{"compound": "K2NaCrF6", "space_group": "Fm-3m", "method": "r2SCAN+U", "remark": "the magnetic order is undecided", "largest atomic magnetic moment [Bohr magnetons]": 2.40, "saturation magnetisation μ_0M_s [T]": 0.25, "energy gain of the FM state over the most stable alternative spin configuration [meV per magnetic atom]": 0.0}
{"compound": "orthorhombic perovskite barium plutonate", "method": "r2SCAN", "remark": "the magnetic order is undecided", "largest atomic magnetic moment [Bohr magnetons]": 3.56, "saturation magnetisation μ_0M_s [T]": 0.55, "energy gain of the FM state over the most stable alternative spin configuration [meV per magnetic atom]": 0.0}
{"compound": "NbVO4", "space_group": "C2/m", "method": "r2SCAN+U", "largest atomic magnetic moment [Bohr magnetons]": 1.47, "saturation magnetisation μ_0M_s [T]": 0.00, "energy gain of the FM state over the most stable alternative spin configuration [meV per magnetic atom]": -7}
{"compound": "Fe3Pt4Ga", "space_group": "P4/mmm", "method": "r2SCAN", "largest atomic magnetic moment [Bohr magnetons]": 3.33, "saturation magnetisation μ_0M_s [T]": 1.12, "absolute value of the spin polarization at EF [%]": 57, "energy gain of the FM state over the most stable alternative spin configuration [meV per magnetic atom]": 21}
{"compound": "NaMn3Br8", "space_group": "C2/m", "method": "r2SCAN+U+rVV10", "largest atomic magnetic moment [Bohr magnetons]": 4.49, "saturation magnetisation μ_0M_s [T]": 0.50, "absolute value of the spin polarization at EF [%]": 100, "energy gain of the FM state over the most stable alternative spin configuration [meV per magnetic atom]": 4}
{"compound": "orthorhombic Gd2TiO5", "method": "r2SCAN", "remark": "the magnetic order is undecided", "largest atomic magnetic moment [Bohr magnetons]": 6.87, "saturation magnetisation μ_0M_s [T]": 0.00, "energy gain of the FM state over the most stable alternative spin configuration [meV per magnetic atom]": -3}
{"compound": "LiCaUF8", "space_group": "I-4", "method": "r2SCAN+U", "remark": "the magnetic order is undecided", "largest atomic magnetic moment [Bohr magnetons]": 0.87, "saturation magnetisation μ_0M_s [T]": 0.08, "energy gain of the FM state over the most stable alternative spin configuration [meV per magnetic atom]": 0.0}
{"compound": "Ca5Ga2Bi", "space_group": "I4/mcm", "method": "r2SCAN", "largest atomic magnetic moment [Bohr magnetons]": 0.10, "saturation magnetisation μ_0M_s [T]": 0.05, "absolute value of the spin polarization at EF [%]": 56}
{"compound": "PdCrTiO6", "space_group": "P42nm", "method": "r2SCAN+U", "largest atomic magnetic moment [Bohr magnetons]": 1.77, "saturation magnetisation μ_0M_s [T]": 0.25, "energy gain of the FM state over the most stable alternative spin configuration [meV per magnetic atom]": 2}
{"compound": "MnCoAl2", "space_group": "I4/mmm", "method": "r2SCAN", "largest atomic magnetic moment [Bohr magnetons]": 3.12, "saturation magnetisation μ_0M_s [T]": 0.00, "absolute value of the spin polarization at EF [%]": 0.00, "energy gain of the FM state over the most stable alternative spin configuration [meV per magnetic atom]": -50}
{"compound": "full-Heusler Co2MnGe", "method": "r2SCAN", "largest atomic magnetic moment [Bohr magnetons]": 3.17, "saturation magnetisation μ_0M_s [T]": 1.27, "absolute value of the spin polarization at EF [%]": 80, "energy gain of the FM state over the most stable alternative spin configuration [meV per magnetic atom]": 149, "experiment": "ordered moment = 3.25 μB (for Mn, XMCD), saturation magnetisation = 1.259 T (L21)"}
{"compound": "Cs2MnTe2", "space_group": "Ibam", "method": "r2SCAN", "largest atomic magnetic moment [Bohr magnetons]": 4.35, "saturation magnetisation μ_0M_s [T]": 0.00, "energy gain of the FM state over the most stable alternative spin configuration [meV per magnetic atom]": -86}